Task: estimate the SevenNet-l3i5 (machine-learned potential) result for zinc-blende TaN (F-43m) (remark: without LO-TO splitting).
Answer: highest Γ-point phonon frequency 217 1/cm

Task: estimate the CHGNet 0.3.0 (machine-learned potential) result for GaInPSb (Pmm2) (+1% biaxial strain in the (001) plane) (remark: doubtful: it relaxed to a cell whose proportions differ from the given one's by over 8%).
Answer: volume per atom 27.5 Å³/atom

In experiments on V2O5 (orthorhombic, Pmmn), the density is 3.35 g/cm³.
Task: estimate the PBE result for vanadia (I4/mmm).
Answer: calculated density 2.763 g/cm^3, mean nearest-neighbour distance 1.792 angstrom, unit-cell parameter a 4.980 angstrom, lattice parameter c 8.814 angstrom and average of the 5 shortest interatomic distances from the V site 1.805 angstrom

Q: What does LDA give for ilmenite-type cadmium metastannate (+2.4% uniaxial strain along [0001], other dimensions held) (remark: doubtful)?
A: The harmonic mean of the directional hole effective masses is 2.273 mₑ.

Task: estimate the PBEsol result for AlInPAs (P3m1).
Answer: unit-cell parameter a 4.063 angstrom, lattice parameter c 6.720 angstrom, calculated density 4.281 g/cm^3 and mean nearest-neighbour distance 2.472 angstrom

Q: What does PBE give for MgSiSb<sub>2</sub> (R-3m)?
A: The volume per atom is 25.1 Å³/atom.

Q: What does BLYP give for SrTaNb2O6 (Amm2)?
A: The average DOS within approximately ±0.2 eV of the Fermi level is 0.317 states/eV per atom.

Task: estimate the rSCAN result for Zr<sub>3</sub>HfN<sub>4</sub> (P4/mmm).
Answer: average DOS within approximately ±0.2 eV of the Fermi level 0.300 states/eV per atom

Task: estimate the LDA (VWN) result for Mg<sub>2</sub>CaSb<sub>2</sub> (P-3m1).
Answer: harmonic mean of the directional hole effective masses 0.202 mₑ

Task: estimate the PBEsol result for MgZnO2 (R-3m) (+2% uniaxial strain along [0001]) (remark: without LO-TO splitting).
Answer: highest Γ-point phonon frequency 609 1/cm

In experiments on Ni (Fm-3m), the saturation moment per atom is 0.606 μB (at absolute zero).
Task: estimate the revPBE result for fcc nickel.
Answer: net magnetic moment μ 0.67 μB/atom

Q: What does PBE give for InLi<sub>3</sub> (I4/mmm)?
A: The average DOS within approximately ±0.2 eV of the Fermi level is 0.389 states/eV per atom and the average electron speed at the Fermi level is 7.348 10⁵ m/s.

Q: What does PET-OMat-S (machine-learned potential) give for Rb2CuSbCl6 (P-3m1)?
A: The lowest zone-center optical phonon frequency (negative if imaginary) is -58.89 1/cm.

Q: What does PET-MAD-S 1.6 (machine-learned potential) give for Zn<sub>3</sub>HgS<sub>2</sub>Te<sub>2</sub> (P3m1) (-1% biaxial strain in the (0001) plane)?
A: The volume per atom is 25.2 Å³/atom.

Task: estimate the LDA result for VTiHfN<sub>3</sub> (P3m1).
Answer: average DOS within approximately ±0.2 eV of the Fermi level 0.500 states/eV per atom

Q: What does PET-OMat-S (machine-learned potential) give for NaSbTe<sub>2</sub> (P3m1)?
A: The bulk modulus B<sub>0</sub> is 16 GPa.

Task: estimate the MS2 result for calcite-type cadmium carbonate (+1.5% biaxial strain in the (10-10) plane, other dimensions held).
Answer: calculated minimum direct band gap 3.880 eV

Task: estimate the PBEsol result for PdIr<sub>2</sub>TiSi<sub>4</sub> (Pm).
Answer: average DOS within approximately ±0.2 eV of the Fermi level 0.345 states/eV per atom

Task: estimate the CHGNet 0.3.0 (machine-learned potential) result for AlFeLa<sub>2</sub>O<sub>6</sub> (P4/mmm) (remark: without LO-TO splitting).
Answer: highest Γ-point phonon frequency 640 1/cm

Q: What does PBE give for AlScN<sub>2</sub> (P4/mmm)?
A: The volume per atom is 10.2 Å³/atom.

Q: What does HSE06 give for WN2 (P-6m2) (+1% uniaxial strain along [1-100])?
A: The calculated E<sub>gap</sub> is 1.65 eV.

Task: estimate the MACE-MPA-0 (machine-learned potential) result for 2H delafossite copper indium oxide.
Answer: lowest zone-center optical phonon frequency (negative if imaginary) 32.96 1/cm

In experiments on InGaO3 (P63/mmc), the volume is 11.42 Å³/atom (diffraction).
Task: estimate the PET-MAD-S 1.6 (machine-learned potential) result for InGaO<sub>3</sub> (R-3).
Answer: volume per atom 11.1 Å³/atom

Q: What does revPBE give for hexagonal barium zirconium selenide (P6<sub>3</sub>/mmc) (remark: doubtful: it includes the strain energy of another functional's geometry)?
A: The E<sub>form</sub> is -1.70 eV per atom.